DFT results

Crystal; Space group; System; Method; Remark; Result
Mg24Al15SbN32; #1; -; r2SCANh; -; cell volume per atom 10.9 Å^3/atom
CoSi4; I4/mmm; (112) surface, no spin; DFT-r2SCAN; -; WF 4.76 eV
scheelite GdVO4; -; wavelength: 589; HSE06 with independent particles, at 589 nm; -; "refractive index n at 589 nm from the HSE06 band structure (below the direct band gap) 2.19; optical birefringence at λ = 589 nm calculated from HSE06 bands (provided ħω is below the direct bandgap) 0.108"
1T-TiS2; -; (0001) slab; RPBE; on (0001), nearest to S; "activation barrier Ea for dissociating gaseous H2 on the surface, calculated with the RPBE functional 2.05 eV; ETS for H2 dissociation in RPBE 2.05 eV; RPBE energy of H2 fragments coadsorbed on neighboring sites 1.43 eV"
Hg8Cd24AlTe32; Cm; no spin; r2SCAN+rVV10; -; formation enthalpy -0.40 eV per atom
Ti3SiC2; P63/mmc; pH: 7; a Pourbaix diagram (r2SCAN, with tabulated energies of ions and oxides); -; "ΔG_pbx (pH 7, 1.23 V) 6.65 eV per atom; dissolved plus gaseous atom fraction on an O- and H-free basis (pH = 7, E = 1.23 V) 50 %; V(O-containing solid products)/V(parent) at pH 7, E = 1.23 V 1.3"
TiV2C (titanium vanadium carbide); #63; isolated Ne solute atom; DFT-r2SCAN; -; "enthalpy of solution of Ne substituting for C 6.52 eV; ΔH_sol(Ne on C site) at saturation 6.52 eV; volume change per Ne atom substituting for C 9.2 Å^3"
Y15Pt16AgP16; Fmm2; -; DFT-r2SCAN; -; cell volume per atom 18.9 Å^3/atom